Calculated properties

Calculations on orthorhombic Y$_{2}$ScTi$_{3}$Pt$_{3}$ [Amm2] with SevenNet-l3i5 (machine-learned potential) yield an average volume per atom of 20.2 Å³/atom.

Calculations on cubic CsRbNbVN$_{4}$ [F-43m] with BEEF-vdW yield an average volume per atom of 20.3 Å³/atom.

With PBEsol, we obtain for orthorhombic La$_{2}$Cu$_{2}$Ga [Immm] an average volume per atom of 21.1 Å³/atom.

With r2SCAN+D3(BJ)-ATM, we obtain for orthorhombic Nb$_{2}$IrPdSi$_{2}$ [Pmc2$_{1}$] an average volume per atom of 14.8 Å³/atom.

Calculations on rhombohedral Mg$_{2}$SeTe [R-3m] with MACE-MPA-0 (machine-learned potential) yield an average volume per atom of 23.6 Å³/atom.

With r²SCAN, we obtain for VFe2Pd6 [Fmmm] (remark: doubtful) an average volume per atom of 14.3 Å³/atom.

With PET-OMat-S (machine-learned potential), we obtain for trigonal Ta$_{2}$MoAl$_{8}$Ni [P3m1] an average volume per atom of 15.2 Å³/atom.

Calculations on monoclinic Sn$_{3}$Te$_{2}$S$_{2}$ [C2/m] with PBEsol yield an average volume per atom of 28.4 Å³/atom.

With r2SCAN+SOC, we obtain for tetragonal Ti$_{2}$Nb [I4/mmm] an average volume per atom of 17.4 Å³/atom.

With r²SCAN, we obtain for monoclinic Ca$_{6}$O$_{5}$F [C2/m] an average volume per atom of 13.9 Å³/atom.

Calculations on Cu2ZnCl4 [I-42m] with HSE06 yield an average volume per atom of 23.0 Å³/atom.

Calculations on tetragonal Ba$_{3}$CaMg$_{4}$P$_{4}$H$_{4}$ [I4mm] with r²SCAN yield an average volume per atom of 21.0 Å³/atom.

Calculations on rhombohedral NdOF with PBEsol yield an average volume per atom of 14.4 Å³/atom. In the lab, it shows a volume of 14.74 Å³/atom (diffraction).

Calculations on Y2Mo2Ge2C [C2/m] with r²SCAN yield an average volume per atom of 18.1 Å³/atom.

With PBEsol, we obtain for rhombohedral MgAg$_{3}$Ga$_{3}$ [R-3m] an average volume per atom of 18.4 Å³/atom.

Calculations on tetragonal Ti$_{2}$VCN$_{2}$ [I4/mmm] with PBEsol yield an average volume per atom of 9.1 Å³/atom.

With MS0, we obtain for orthorhombic Na$_{3}$BaSr$_{2}$AsSb$_{2}$ [Amm2] an average volume per atom of 31.7 Å³/atom.

With r²SCAN, we obtain for monoclinic ZrTa$_{3}$Pt$_{2}$Ge$_{4}$ [Cm] an average volume per atom of 16.8 Å³/atom.

With r2SCAN+D3(BJ), we obtain for trigonal Li$_{2}$SiF$_{6}$ [P321] an average volume per atom of 9.5 Å³/atom.

With r2SCAN+D3(BJ), we obtain for orthorhombic HfTi$_{3}$O$_{8}$ [Immm] an average volume per atom of 10.9 Å³/atom.

Calculations on monoclinic Ba$_{2}$Mg$_{2}$Au$_{2}$SiGe$_{3}$ [C2] with PBEsol (remark: doubtful: it relaxed to a cell whose proportions differ from the given one's by over 8%) yield an average volume per atom of 22.4 Å³/atom.

With PBEsol, we obtain for orthorhombic Cu$_{8}$Au [Immm] an average volume per atom of 12.0 Å³/atom.

Calculations on monoclinic CuAgCl$_{8}$ [C2] with r2SCAN+D3(BJ) (remark: doubtful: two programs disagree under rev-vdW-DF2) yield an average volume per atom of 27.0 Å³/atom.

Calculations on rhombohedral SrCa$_{2}$In$_{4}$O$_{9}$ [R32] with N12 yield an average volume per atom of 13.8 Å³/atom.

Calculations on monoclinic Ca$_{2}$Mg$_{2}$Ag$_{3}$Au$_{5}$In$_{4}$ [Cm] with r²SCAN yield an average volume per atom of 20.5 Å³/atom.

Calculations on Rb2TlBr3 [Immm] with MACE-MPA-0 (machine-learned potential) yield an average volume per atom of 41.6 Å³/atom.

With PET-OMAD-S (machine-learned potential), we obtain for orthorhombic PtAu [Pmmn] an average volume per atom of 16.0 Å³/atom.

With r²SCAN, we obtain for NbNi [P4/mmm] an average volume per atom of 14.0 Å³/atom.

Calculations on tetragonal Ti$_{2}$CuPtAl$_{4}$ [P4/mmm] with PBEsol yield an average volume per atom of 14.7 Å³/atom.

Calculations on MgAg2Zn [P4/mmm] with r²SCAN yield an average volume per atom of 16.6 Å³/atom. As measured, MgAg2Zn (Fm-3m) has a volume of 16.78 Å³/atom (diffraction).

Calculations on rhombohedral TaVCrC$_{2}$ [R3m] with r²SCAN yield an average volume per atom of 10.6 Å³/atom.

With HSE06, we obtain for tetragonal Cs$_{2}$MgCl$_{4}$ [I4/mmm] an average volume per atom of 31.9 Å³/atom. As measured, Cs2MgCl4 (Pnma) has a volume of 34.72 Å³/atom (diffraction).